Computed values

DFT (r2SCAN) predicts that Al2TaV3O13 in C2/m has an area-averaged γ of the equilibrium crystal shape (ECS) of 0.32 J/m^2, a percentage area of the main crystallographic form in the equilibrium habit of 63 %, a flatness of the equilibrium crystal shape of 2.89, a degree of elongation of the equilibrium particle shape of 1.3, a sphericity (Wulff construction) of 0.69 and a formation energy at a particle size of 5 nm of -2.749 eV/atom.

DFT (r2SCAN) predicts that the (01-18) face of Ni1 P4 W2 in R-3m (no spin) has a work function of 4.85 eV.

DFT (r2SCAN) predicts that Ti21WMo6N30 in P-31m has a theoretical density of 6.41 g/cc, an E_coh per atom of 6.41 eV/atom and a total DOS at the Fermi energy of 0.438 per eV per atom.

r2SCANh predicts that In7 O24 Pb1 Y8 in P-1 has an atomic volume of 13.1 Å³ per atom.

hybrid DFT (HSE06) predicts that Dy2O3 in Ia-3 (remark: 4f levels left out) has a computed lowest direct bandgap of 5.50 eV. Measurements on it find a band gap of 5.0 eV.

DFT (r2SCAN) gives Al4 As4 Mg1 Te2 Zn1 in Pmc21 an atomic volume of 25.4 Å³ per atom.

hybrid DFT (HSE06) predicts that Mg6 N16 Ti9 in P2 has a net spin moment of 0.00 Bohr magnetons per atom.

r2SCAN+rVV10 gives ReTeSe in F-43m a computed lowest direct bandgap of 0.76 eV.

r2SCAN+rVV10 predicts that the (100) face of cesium tungstate in Fmm2 has an E_vac − E_VBM of 6.62 eV.

DFT (r2SCAN) predicts that MoSb2O8 in P21 has an atomic volume of 11.9 Å³ per atom.

DFT (r2SCAN) gives Fe2TiSi in Fm-3m an atomic volume of 11.2 Å³ per atom.

r2SCAN+rVV10 gives Cs1 Hf4 Si10 Te2 Ti2 in P-4m2 a bulk modulus B0 of 98 GPa.

DFT (r2SCAN) gives the (11-22) face of Al3 Co1 Nb1 Sc1 in P63mc a surface energy σ of 1.88 J/m^2.

DFT (r2SCAN) predicts that the (001) face of Li2 Ru1 Si1 Sr1 in P4/nmm has a surface energy σ of 0.42 J/m^2.

DFT (r2SCAN) predicts that H2 O3 Zr1 in P21/c has a heat of formation of -2.35 eV/atom. In the lab, H2 O3 Zr1 (phase not stated) shows a formation enthalpy of -337 kcal/mol (298 K).

r2SCAN+rVV10 gives In4 Mg1 N4 O1 in Imm2 a net spin moment of 0.00 Bohr magnetons per atom.

DFT (r2SCAN) predicts that As3 K1 O12 Th2 in C2/c has a net spin moment of 0.00 Bohr magnetons per atom.

an estimate of Ce³⁺'s light (PBEsol ΔSCF and a learned potential's force constants) gives Na2Ba3Sr3Ca2B6N12 in P-1 an estimated Stokes shift of the Ce³⁺ emission of 0.37 eV and an estimated spectral width of each of the two luminescence bands of trivalent cerium at 300 K of 255 meV.

r2SCAN+rVV10 predicts that K2Ag3Cd in P63/mmc has an elastic shear modulus of 12 GPa and a Young's modulus (Y) of 33 GPa.

an optimally tuned hybrid (PBE-based) predicts that B1 Li1 O5 Te1 in P21/c has a tuned short-range Hartree–Fock exchange fraction of 30.0 % and a Wannier function spread (tuning orbital) of 0.82 Å².

r2SCAN+rVV10 predicts that Bi2 Cs4 S1 in C2/m has a bulk modulus B0 of 16 GPa.

DFT (r2SCAN) predicts that Cs3 Ir8 O16 in C2/m has a heat of formation of -0.96 eV/atom.

hybrid DFT (HSE06) gives As3 Ga1 O6 in P-62c a computed lowest direct bandgap of 4.63 eV, a theoretical density of 3.15 g/cc and an energy above the convex hull of competing phases of 50 meV atom⁻¹.

DFT (r2SCAN) gives the (001) surface of Rb7Ce4GdS12 in P2/m a surface energy σ of 0.45 J/m^2.